Computed values

According to PBE, CdHgZnS₃ (P3m1, trigonal) has an elastic stiffness c13 of 38.26 GPa, an elastic stiffness c33 of 102.3 GPa, an elastic stiffness c44 of 17.39 GPa, a Hill-averaged Poisson ratio of 0.344, a longitudinal wave velocity of the polycrystalline aggregate of 3.899 km/s and a polycrystalline shear wave velocity of 1.902 km/s.

Measurements on VN (Fm-3m) find a Poisson's ratio of 0.256 (film, VRH average of measured elastic constants). At the PBEsol level, VN (P63mc) shows an elastic stiffness c13 of 211.7 GPa, an elastic stiffness c33 of 538.1 GPa, an elastic stiffness c44 of 38.72 GPa, a Hill-averaged Poisson ratio of 0.387, a longitudinal wave velocity of the polycrystalline aggregate of 7.969 km/s and a polycrystalline shear wave velocity of 3.424 km/s.

According to PBEsol, Li₄AsH (I4₁/a, tetragonal) has an elastic stiffness c13 of 17.93 GPa, an elastic stiffness c33 of 71.81 GPa, an elastic stiffness c44 of 20.25 GPa, a Hill-averaged Poisson ratio of 0.331, a longitudinal wave velocity of the polycrystalline aggregate of 4.727 km/s and a polycrystalline shear wave velocity of 2.376 km/s.

According to PBEsol, TaMoC₂ (P4/mmm, tetragonal) has an elastic stiffness c13 of 159.4 GPa, an elastic stiffness c33 of 728.3 GPa, an elastic stiffness c44 of 155.7 GPa, a Hill-averaged Poisson ratio of 0.260, a longitudinal wave velocity of the polycrystalline aggregate of 7.232 km/s and a polycrystalline shear wave velocity of 4.119 km/s.

According to PBE+D3(BJ), PtSeTe (P3m1, trigonal) has an elastic stiffness c13 of 48.22 GPa, an elastic stiffness c33 of 76.12 GPa, an elastic stiffness c44 of 44.97 GPa, a Hill-averaged Poisson ratio of 0.265, a longitudinal wave velocity of the polycrystalline aggregate of 3.579 km/s and a polycrystalline shear wave velocity of 2.023 km/s.

At the PBE+D4 level, ordered AlP₀.₅As₀.₅ (R3m, rhombohedral) shows an elastic stiffness c13 of 40.73 GPa, an elastic stiffness c33 of 159.2 GPa and an elastic stiffness c44 of 39.52 GPa.

According to GFN1-xTB (tight binding), ordered W₀.₇₅Mo₀.₂₅Se₁.₇₅Te₀.₂₅ (P3m1, trigonal) has an elastic stiffness c13 of 13.54 GPa, an elastic stiffness c33 of 94.29 GPa, an elastic stiffness c44 of 17.63 GPa and a Hill-averaged Poisson ratio of 0.211.

At the r2SCAN level, LaSc₂S₄Br (P4/mmm, tetragonal) shows an elastic stiffness c13 of 34.39 GPa, an elastic stiffness c33 of 78.20 GPa, an elastic stiffness c44 of 7.68 GPa, a Hill-averaged Poisson ratio of 0.366, a longitudinal wave velocity of the polycrystalline aggregate of 5.082 km/s and a polycrystalline shear wave velocity of 2.339 km/s.

According to r2SCAN, TaRu₂Al (P4/mmm, tetragonal) has an elastic stiffness c13 of 141.7 GPa, an elastic stiffness c33 of 458.5 GPa, an elastic stiffness c44 of 120.2 GPa, a Hill-averaged Poisson ratio of 0.267, a longitudinal wave velocity of the polycrystalline aggregate of 6.028 km/s and a polycrystalline shear wave velocity of 3.397 km/s.

At the PBE level, Sr₂PtSO₆ (I4/m, tetragonal) shows an elastic stiffness c13 of 79.88 GPa, an elastic stiffness c33 of 179.3 GPa, an elastic stiffness c44 of 14.40 GPa and a Hill-averaged Poisson ratio of 0.348.

At the RPBE level, Hg₂HfSe₄ (I4̄, tetragonal) shows an elastic stiffness c13 of 11.78 GPa, an elastic stiffness c33 of 22.76 GPa, an elastic stiffness c44 of 10.67 GPa, a Hill-averaged Poisson ratio of 0.270, a longitudinal wave velocity of the polycrystalline aggregate of 2.131 km/s and a polycrystalline shear wave velocity of 1.196 km/s.

In experiments on MgTiO3 (ilmenite structure, R-3), the longitudinal speed of sound is 8.38 km/s (polycrystal) and the transverse speed of sound is 4.49 km/s (polycrystal). According to PBEsol, lithium niobate-type magnesium metatitanate has an elastic stiffness c13 of 97.66 GPa, an elastic stiffness c33 of 265.1 GPa, an elastic stiffness c44 of 73.12 GPa, a Hill-averaged Poisson ratio of 0.289, a longitudinal wave velocity of the polycrystalline aggregate of 8.483 km/s and a polycrystalline shear wave velocity of 4.622 km/s.